Simulation summary

Formula & Space group & Case & Functional & Result & experiment \\
\hline
V₆WO₁₂ & No. 148 & - & PET-OMat-S (machine-learned potential) & elastic tensor component C44 83.11 GPa; Poisson's ratio (Voigt–Reuss–Hill average) 0.316; longitudinal wave speed c_L in a polycrystal 7.134 km/s; shear sound speed (polycrystalline) 3.698 km/s; Debye temperature from elastic wave velocities 558.0 K & - \\
Ga2CO & P-4m2 & - & r²SCAN & ρ 5.721 g cm⁻³; average nearest-neighbor distance 1.971 Å; lattice parameter a 3.346 Å; unit cell dimension c 4.341 Å; average Ga-site bond length (4 nearest neighbors) 1.996 Å & - \\
Mn₂Fe₃ & No. 12 & - & rev-vdW-DF2 & mean density of states in a window of roughly ±0.2 eV centred on E_F 1.461 states/eV per atom; near-E_F spin polarization 45.24 %; maximum spin magnetic moment on a single atom 1.995 μB & - \\
FePtPdNi₅ & No. 123 & - & HSE06 & enthalpy of formation -0.17 eV per atom & - \\
magnesium selenate & No. 82 & - & MACE-MPA-0 (machine-learned potential) & modulus of rigidity (Hill average) 8.02 GPa; Hill Young's modulus E_H 20.25 GPa; elastic tensor component C11 28.69 GPa; elastic tensor component C12 0.11 GPa; elastic tensor component C13 11.39 GPa; elastic tensor component C33 26.92 GPa & - \\
HfGe & No. 63 & - & MS2 & computed band gap 0.00 eV & HfGe (Pnma): band gap 0 eV (metallic, no gap) \\
LaCu₃ & No. 166 & fixed SrCu₃ cell & PBEsol & ρλ perpendicular to the c-axis 10.38 10⁻¹⁶ Ω m²; c-axis resistivity–mean free path product 15.81 10⁻¹⁶ Ω m² & - \\
Sc₂TiTe₄ & No. 65 & - & PBEsol & longitudinal wave speed c_L in a polycrystal 4.034 km/s; shear sound speed (polycrystalline) 2.343 km/s; Debye temperature from elastic wave velocities 260.0 K & - \\